First-principles data

## KBBF (KBe2BO3F2) [R32], neutral K vacancy, 36-atom cell
PBE results
total spin magnetic moment of the cell: 0.998 μ_B
largest on-site spin moment: 0.105 μ_B

## elemental silicon-III, substitutional arsenic atom, substitution level 1/32
AM05 results
remark: doubtful: it includes the strain energy of another functional's geometry
substitution energy E_sub: 0.21 eV

## pyrite-type gold diantimonide
PBEsol results
average volume per atom: 24.7 Å³/atom
lab value: volume 24.60 Å³/atom (diffraction)

## GeSi2N4 [Cc], neutral Ge vacancy, 28-atom cell, from the pure elements
PBEsol results
ΔE_f: 8.58 eV